First-principles data

We ran DFT (r2SCAN) on MgCd<sub>5</sub>S<sub>6</sub> (Cm) (-2.4% biaxial strain in the (010) plane) and found that its calculated energy band gap is 1.85 eV.
We ran M06-2X on InBi (P4<sub>2</sub>/mnm) (remark: doubtful: the run may have ended in a false, metastable or unconverged electronic or spin state) and found that its calculated energy band gap is 1.09 eV.
When Lu2Sc2S4BrCl3 (Fmm2) is calculated with r2SCANh, the calculated energy band gap is 3.14 eV.
We ran DFT (r2SCAN) on Ca<sub>2</sub>CuO<sub>3</sub> (Immm) (+1.5% uniaxial strain along [001], other dimensions held) and found that its calculated energy band gap is 0.00 eV. In the lab, unstrained Ca2CuO3 (Immm) shows a band gap of 1.7 eV (electron spectroscopy).
When YSc<sub>3</sub>Al<sub>4</sub>Si<sub>4</sub> (Cm) is calculated with DFT (PBEsol), the calculated energy band gap is 0.00 eV.
When Ti4ZrC4 (I4/m) is calculated with DFT (LDA), the calculated energy band gap is 0.00 eV.
When TiSi<sub>2</sub>C<sub>3</sub> (Imm2) is calculated with PBE0-1/3, the calculated energy band gap is 3.06 eV.
When AlGa<sub>3</sub>P<sub>4</sub> (P3m1) (+3.6% shear strain between [0001] and [1-100]) is calculated with hybrid DFT (HSE06), the calculated energy band gap is 2.07 eV.
We ran hybrid DFT (HSE06) on CdHgZn<sub>2</sub>Se<sub>4</sub> (Cm) and found that its calculated energy band gap is 1.29 eV.
When InGa<sub>3</sub>Te<sub>3</sub>S (P3m1) (at 1.5 GPa) is calculated with HSE06+D3, the calculated energy band gap is 1.07 eV.
We ran HSE12s on SnGe (P3m1) (at 4.5 GPa) and found that its calculated energy band gap is 0.00 eV.
When HRhS<sub>2</sub> (Pmn2<sub>1</sub>) (+1% biaxial strain in the (010) plane) is calculated with BEEF-vdW, the calculated energy band gap is 0.41 eV.